Calculated properties

Formula & Space group & System & Theory & Remark & Result & experimental value \\
\hline
LaYSn2Sb2O12 & P31m & +2.25% biaxial strain in the (0001) plane & DFT-PBEsol & - & volume 14.1 Å³ per atom & - \\
ScAu2O4 & I41/a & - & DFT-PBEsol & - & volume 11.7 Å³ per atom & - \\
FePd2Au & R-3m, #166 & - & vdW-DF-cx & - & density of states within about 0.2 eV of the Fermi level 0.635 states/eV per atom; mean Fermi velocity 4.980 10⁵ m/s; spin polarisation near the Fermi level -55.77 %; largest spin moment on one atom 2.975 μB & - \\
ZrMn6GaSi5 & P-6m2 & - & DFT-r2SCAN & - & bulk modulus 167 GPa & - \\
CsRb2PO4 & I-42m, #121 & - & HSEsol & - & calculated band gap 5.14 eV & - \\
NaFeAlH6 & P312, #149 & -0.75% biaxial strain in the (0001) plane & DFT-HSE06 & - & volume 8.9 Å³ per atom & - \\
C5H13O3P & P21/c, #14 & - & HSE06+D3 & - & volume 8.9 Å³ per atom & volume 8.98 Å³/atom (100 K, diffraction) \\
CaTiF6 & Fm-3m, #225 & - & WC & doubtful & hole mass (harmonic mean over directions) 4.773 m_e & - \\
SrCa4Ag5 & P4/mmm & +0.5% biaxial strain in the (001) plane & DFT-r2SCAN & - & strain normal to the (001) plane -0.322 % & - \\
C12H10Cl2CdN2O4 & P-1, #2 & - & rVV10 & - & lowest optical phonon at the zone centre (negative if imaginary) 24.44 cm⁻¹ & - \\
Y2Au2In & P4/mbm, #127 & - & LAK & - & density of states within about 0.2 eV of the Fermi level 0.617 states/eV per atom & - \\
Ta2Pd & I4/mcm, #140 & - & DFT-r2SCAN & - & density 14.95 g/cm³; mean distance to the nearest neighbour 2.672 Å; lattice constant a 6.397 Å; lattice constant c 5.085 Å; mean distance from the Pd site to its 10 nearest neighbours 2.698 Å & - \\
Ti5Pt4Au & P4/mmm, #123 & - & DFT-PBEsol & - & bulk modulus 205 GPa & - \\
F & Fmmm, #69 & at 2 GPa & HSE06+D3 & - & lattice constant a 3.031 Å; lattice constant b 4.965 Å; lattice constant c 7.006 Å; density 2.394 g/cm³; mean distance to the nearest neighbour 1.388 Å; shortest distance from F to its first shell of neighbours 1.388 Å & F2 (solid) at ambient pressure: density 1.9 g/cm³ \\
NiAg & Pmma, #51 & spins alternating (100) planes & optB88-vdW & - & density of states within about 0.4 eV of the Fermi level 1.654 states/eV per atom; largest spin moment on one atom 0.000 μB & - \\
ZrCu4Zn & F-43m, #216 & - & DFT-r2SCAN & - & lattice constant a 6.878 Å; density 8.385 g/cm³; mean distance to the nearest neighbour 2.565 Å & - \\
Sc3TiSn2N2 & P3m1, #156 & - & RPA@r²SCAN & - & energy of formation -1.27 eV per atom & - \\
HfPdRuGa & F-43m, #216 & on the lattice of HfPdNiGa & DFT-r2SCAN & - & mean distance to the nearest neighbour 2.692 Å; mean distance from the Ru site to its 8 nearest neighbours 2.692 Å & - \\
LiCa2AgCl6 & R3 & at 0.5 GPa & DFT-r2SCAN & - & median energy of the optical transitions 9.758 eV & - \\
YPd5Se & P4/mmm & - & MACE-MPA-0 (machine-learned potential) & - & bulk modulus 114 GPa & - \\
Zr4NiIrGe2Si2 & Cm, #8 & - & r²SCAN+rVV10 & doubtful: it includes the strain energy of another functional's geometry & energy of formation -0.99 eV per atom & - \\
MoZrVTe6 & Cm, #8 & - & r²SCAN+rVV10 & - & volume 26.7 Å³ per atom & - \\
K3NaAg2SbBi & Imm2, #44 & - & DFT-r2SCAN & - & energy of formation -0.44 eV per atom & - \\
HgCN2 & P21/c, #14 & at 8 GPa & DFT-HSE06 & - & calculated smallest direct gap 2.910 eV & - \\
Mn5FePt2Ni8 & P-1, #2 & -3% biaxial strain in the (001) plane & DFT (LDA) & doubtful & density of states within about 0.4 eV of the Fermi level 1.290 states/eV per atom; spin polarisation near the Fermi level 13.14 %; largest spin moment on one atom 2.489 μB & - \\
D019 Ti3In & P63/mmc & - & DFT-HSE06 & - & density of states within about 0.2 eV of the Fermi level 0.443 states/eV per atom & - \\
ZrPt6Cu & P4/mmm, #123 & at 16 GPa & PBEsol+SOC & - & density of states within about 0.2 eV of the Fermi level 0.805 states/eV per atom & - \\
NTe & P-6m2, #187 & - & rev-vdW-DF2 & - & energy of formation 1.30 eV per atom & - \\
BaFeS2O8 & P-3m1, #164 & +1.5% uniaxial strain along [0001] & PET-OMat-S (machine-learned potential) & - & energy relative to the unstrained cell 0.533 meV/atom; uniaxial stress, positive in tension 0.784 GPa & - \\
CaZrSeO6 & P312, #149 & +1.6% biaxial strain in the (11-20) plane & DFT-HSE06 & - & lattice constant a 5.247 Å; lattice constant c 5.038 Å; density 4.293 g/cm³; mean distance to the nearest neighbour 1.900 Å; shortest distance from O to its first shell of neighbours 1.792 Å; longest distance from O to its first shell of neighbours 1.804 Å & - \\
C2H7ClN4O4Te & P-1, #2 & - & MACE-MPA-0+D3(BJ) (machine-learned potential) & - & shear modulus (Hill average) 7.01 GPa; Young's modulus (Hill average) 18.83 GPa; Poisson's ratio (Hill average) 0.342 & - \\
Zn6Si2NF & Fm-3m, #225 & - & PET-MAD-S 1.6 (machine-learned potential) & without LO-TO splitting & top optical phonon 388 cm⁻¹ & - \\